Crystal, Symmetry, System, Functional, Remark, Result, measured
Mg3HgZnSe5, R3m, lattice fixed to that of Mg3HgZnS5, TASK, -, calculated minimum direct energy gap 2.187 eV, -
AlWMo2Co12, P-6m2, -, PET-OMat-S (machine-learned potential), -, G_Hill 106.7 GPa; Young's modulus E in the Hill approximation 273.8 GPa; single-crystal elastic constant C11 368.7 GPa; single-crystal elastic constant C12 155.1 GPa; single-crystal elastic constant C13 110.8 GPa; single-crystal elastic constant C33 403.7 GPa, -
Al3Ni4, I4/mmm, on the lattice of Ti3Ni4, r2SCAN meta-GGA, -, mean density of states in a window of roughly ±0.2 eV centred on EF 0.644 states/eV per atom, -
C4H8N10O8, P-1, -, r2SCAN+D4, doubtful, electron effective mass m* 4.42 m0, -
MoWPt4Si6, Pm, -, OFR2, -, mean density of states in a window of roughly ±0.4 eV centred on EF 0.215 states/eV per atom, -
ZnSiO3, R32, -, GGA-PBEsol, -, single-crystal elastic constant C33 432.1 GPa; single-crystal elastic constant C44 86.66 GPa; Poisson's ratio νH in the Hill approximation 0.332; longitudinal wave speed cL in a polycrystal 8.120 km/s; transverse sound velocity vt of the polycrystalline aggregate 4.071 km/s; Debye temperature derived from elastic moduli 655.6 K, -
SnSe, I4/m, +1.6% biaxial strain in the (001) plane, HSE06 hybrid DFT, -, mean atomic volume 35.5 Å3/atom, unstrained SnSe (Fm-3m): volume = 27.27 Å³/atom (diffraction)
Li3PTe2S2, Pc, -, HSE06 hybrid DFT, -, calculated bandgap energy 2.16 eV, -
C6H12AgN2O8, P-1, at a pressure of 4 GPa, HSE06+D3(BJ), "doubtful: the average over energy may be far from the value at the Fermi level itself, and can even change the other way", mean density of states in a window of roughly ±0.4 eV centred on EF 0.095 states/eV per atom, -
Zr2Pt2Se7Te, P3m1, +2.4% shear deformation between [1-100] and [11-20], HSE06+D3(BJ), -, calculated bandgap energy 0.00 eV, -
Ba3O, Cmme, -, HSEsol+SOC, -, mean atomic volume 53.5 Å3/atom, -
TiCo2Si6, P-3m1, -1% (11-20) biaxial strain, TM, -, mean density of states in a window of roughly ±0.2 eV centred on EF 0.355 states/eV per atom, -
C18H8N4Te2, C2/m, +2% (001) biaxial strain, r2SCAN+D3(BJ), -, a-axis length 11.24 angstrom; b-axis length 19.31 angstrom; c-axis lattice parameter 3.328 angstrom; crystallographic density Dx 2.486 g/cm³; average nearest-neighbour interatomic distance 1.273 angstrom; shortest N nearest-neighbour distance 1.304 angstrom, -
Mg2Ge5ZnO8, P4mm, -, HSE06 hybrid DFT, -, calculated bandgap energy 1.26 eV, -
MgScAlTe4, I-4, -, r2SCAN meta-GGA, -, electron effective mass m* 0.57 m0, -
Mg3NbAu4, P4/mmm, "+2% biaxial strain in the (001) plane, other dimensions held", PBEsol+DMFT, -, largest screened d-shell local moment in the paramagnetic phase 0.249 μ_B; largest instantaneous d-shell magnetic moment 1.823 μ_B; QP mass enhancement 1.105, -